Computed values

When IrSF [P3m1, #156] is calculated with DFT-LDA (remark: doubtful: it relaxed to a cell whose proportions differ from the given one's by over 8%; without LO-TO splitting), the ω_max(Γ) is 479 1/cm. We ran r2SCAN+D3(BJ) on C18H8N4O2 [P2_1/c, #14] (remark: doubtful: two programs disagree under rVV10) and found that its unit-cell parameter a is 3.767 Å. Experiment gives it a = 3.893 Å (single crystal, 296 K, single-crystal X-ray diffraction, on the paper's own axes). We ran DFT (r2SCAN) on W4Nb5 [I4/mmm, #139] and found that its cell volume per atom is 17 A^3/atom. We ran EAM (force field) on Pd13Ti3 [P-6m2, #187] and found that its elastic modulus C44 is 30.09 GPa, its polycrystalline Poisson's ratio ν (Hill average) is 0.388, its polycrystalline longitudinal elastic wave velocity vl is 4.476 km/s, its transverse elastic wave velocity in the polycrystal is 1.917 km/s and its Debye temperature from elastic wave velocities is 258.7 K.